Within PET-OMat-S (machine-learned potential), a neutral Nb vacancy (next to 2 As and 4 P) in Nb2AsP in Imm2 (36-atom cell, from the pure elements) is found to have an E$_{f}$ of 3.19 eV. Within r2SCAN, a Sb-for-Te substitution ($\mathrm{Sb_{Te}}$) (next to 3 Cd and 1 Mn) in MnCd$_{3}$Te$_{4}$ in Pmm2, #25 (substitution level 1/16) is found to have a net spin magnetization integrated over the cell of 1 Bohr magnetons and a maximum local spin moment of 4.390 Bohr magnetons. Within PBEsol, Al$_{4}$SbAs$_{2}$P in P$\bar{4}$2m, #111 is found to have a bulk modulus B of 70 GPa. As measured, Ag2Sr (Imma) has a = 4.817, b = 7.71, c = 8.263 Å (diffraction, on the paper's own axes). Within PBE, Ag$_{2}$Sr in Imma, #74 is found to have a length of lattice vector a of 4.849 Å, a lattice constant b of 7.771 Å and a unit-cell edge length c of 8.390 Å. Pt$_{6}$GeSi$_{2}$ in P$\bar{6}$, #174 was studied in PET-MAD-S 1.6 (machine-learned potential), where its mean atomic volume equals 14.9 Å3/atom. Within PET-OMAD-S (machine-learned potential), the (001) surface of HfZr2N3 in Immm (14.4 Å film) is found to have a specific surface energy of 2.70 J m-2. Zn$_{4}$Be$_{2}$Te$_{3}$Se$_{3}$ in Cm, #8 was studied in PET-OMat-S (machine-learned potential), where its E$_{form}$ equals -0.54 eV per atom. The (100) surface of NaAlSi in P4/nmm (8.1 Å film) was studied in LDA, where its electron affinity χ equals 3.47 eV. The (110) facet of CuTe in Fm$\bar{3}$m, #225 (film 5.7 angstroms in thickness) was studied in PBEsol, where its near-Fermi-level density of states (DOS, window half-width ≈ 0.2 eV) equals 0.744 states/eV per atom. BiSbSeTe$_{2}$ in Pm, #6 was studied in HSE06, where its theoretical E$_{g}$ (direct) equals 0.370 eV. Within PBEsol, the (001) facet of BeInN in Cmce, #64 (film 7.5 angstroms in thickness) is found to have an electron affinity χ of 4.33 eV. Experiment gives the (110) surface of GaP (F-43m) an ionisation energy of 5.95 eV ((110) face). Within PBE+D4, the (110) facet of GaP (film 7.7 angstroms in thickness) is found to have an ionization energy of 5.35 eV. Within PBEsol, a neutral As interstitial ($\mathrm{As_{i}}$) in Ag$_{3}$AsS$_{3}$ in R3c, #161 (28-atom supercell) is found to have a largest host-atom relaxation distance of 1.524 Å. Within HSE06@PBE, the (11$\bar{2}$0) facet of Ga$_{2}$AlAs$_{3}$ in P3m1, #156 (film 10.0 angstroms in thickness) is found to have an ionization energy of 5.46 eV. In experiments on SnSe2 (P-3m1), the volume is 25.64 Å³/atom (diffraction). CdI2-type SnSe$_{2}$ was studied in PBE+D3(BJ), where its mean atomic volume equals 25.5 Å3/atom. In$_{5}$P$_{2}$AsSb$_{2}$ in Cm, #8 was studied in PET-OMat-S (machine-learned potential), where its lowest zone-center optical phonon frequency (negative if imaginary) equals 39.37 cm⁻¹. Within PBE, the (110) facet of InLuLi$_{2}$ in Fm$\bar{3}$m, #225 (film 7.2 angstroms in thickness) is found to have a near-Fermi-level density of states (DOS, window half-width ≈ 0.2 eV) of 0.765 states/eV per atom. Within PBEsol, a Li-for-Cd substitution ($\mathrm{Li_{Cd}}$) (site 4 of 5) in HgCd$_{5}$Se$_{5}$Te in P3m1, #156 (substitution level 1/15) is found to have a length of lattice vector a of 4.325 Å, a unit-cell edge length c of 21.34 Å and a change in average atomic volume of -1.165 %. A Bi-for-Si substitution ($\mathrm{Bi_{Si}}$) in Cd$_{2}$GeSiO$_{6}$ in R3, #146 (substitution level 1/4) was studied in LDA, where its net spin magnetization integrated over the cell equals 0.925 Bohr magnetons and its maximum local spin moment equals 0.139 Bohr magnetons. Substitutional Se on the Cl site (Se_Cl) in a sheet of aluminum chloride (AlCl3) (under +1% of biaxial strain in its plane, 16.7% Se) was studied in HSE06@PBE, where its theoretical widest DOS gap near the Fermi level E$_{F}$ equals 3.526 eV, its theoretical energy separation between the highest filled and lowest empty states equals 1.802 eV, its net spin magnetization integrated over the cell equals 1 Bohr magnetons and its maximum local spin moment equals 0.379 Bohr magnetons. Within PBE, hexagonal close-packed Ti is found to have a near-Fermi-level density of states (DOS, window half-width ≈ 0.4 eV) of 1.252 states/eV per atom. Within PBE, a two-dimensional structure of Hf$_{3}$Se$_{2}$S$_{4}$ is found to have an average in-plane Young's modulus of the sheet of 79.82 N/m. Within MACE-MPA-0 (machine-learned potential), the (100) facet of FeCrAs in P4/nmm, #129 (film 5.4 angstroms in thickness) is found to have a specific surface energy of 1.40 J m-2. A Fe-for-Mo substitution ($\mathrm{Fe_{Mo}}$) (site 3 of 4) in ordered MoS$_{1.25}$Se$_{0.75}$ in P3m1, #156 (substitution level 1/12) was studied in vdW-DF, where its net spin magnetization integrated over the cell equals 1.993 Bohr magnetons and its maximum local spin moment equals 1.230 Bohr magnetons.